| Crystal | Symmetry | Case | Method | Remark | Atomic volume [Å³/atom] | experiment |
|---|---|---|---|---|---|---|
| Mg2Hf3ZrIn6 | I4mm, tetragonal | - | DFT-PBEsol | - | 21.3 | - |
| PbO2 | Pnnm, orthorhombic | at 3 GPa | HISS | doubtful | 13.2 | PbO2 (P42/mnm) at ambient pressure: volume = 13.88 Å³/atom (diffraction) |
| PbMoSe4 | I41/a, tetragonal | - | PET-OMat-S (machine-learned potential) | - | 29.4 | - |
| Zr3Sc3Ru2Rh4 | I4/mmm, tetragonal | - | DFT-r2SCAN | - | 17.0 | - |
| CdAg2TiS4 | I-4 | - | r2SCAN+D3(BJ)-ATM | - | 23.0 | - |
| Ga7P3As3Sb | R3m, rhombohedral | +2.4% uniaxial strain along [0001] | r2SCANh | - | 22.7 | - |
| Mg2OS | Pmmn | +1.6% biaxial strain in the (001) plane | DFT-PBEsol | - | 14.1 | - |
| Cd2Mg2S3Se | Pmm2, orthorhombic | - | DFT-r2SCAN | - | 24.8 | - |